| crystal | system | functional | calculated lowest direct bandgap [eV] | lab value |
|---|---|---|---|---|
| B1 AlN | -2% (110) biaxial strain | SG4 | 5.883 | AlN (F-43m): smallest direct gap 5.93 eV (film, spectroscopic ellipsometry) |